DFT results

crystal	symmetry	experimental value	functional	result
SrTe2	I4/mcm	-	r²SCAN	volumetric mass density 5.39 g/cc; atomization energy per atom 3.45 eV per atom
MgNi4O8	R-3m	-	r2SCANh	largest site-resolved magnetic moment 1.70 μB; μ_0M_s 0.00 T; E(lowest non-FM order) − E(FM) -6 meV per magnetic atom
Sr5Ta4O15	P-3m1	band gap 4.51 eV (powder, optical absorption)	GW (G0W0@r2SCAN)	calculated bandgap energy 5.24 eV
MnPtAl	P63/mmc	-	PBEsol+DMFT at 600 K with a fixed double counting, paramagnetic	DMFT spectral gap in the paramagnetic state 0.0 eV; equal-time local moment from DMFT 3.77 μB; local magnetic moment at long times in dynamical mean-field theory 3.64 μB